Simulation summary

rock-salt LiI
functional: PBE+D3
volume: 25.2 Å³ per atom
experimental value: volume 27.00 Å³/atom (diffraction)

TiBe12 (I4/mmm)
functional: B3LYP
bulk modulus: 130 GPa
experimental value: bulk modulus 136 GPa (ceramic, ultrasonic velocity)

orthorhombic Cs2HgSn3S8 (P212121, No. 19)
functional: PBE
calculated least direct gap: 1.81 eV
experimental value: band gap 2.72 eV (orthorhombic)

β-Ga2O3 (C2/m, No. 12)
functional: r²SCAN+D4
volume: 10.4 Å³ per atom
experimental value: volume 10.44 Å³/atom (273 K, diffraction)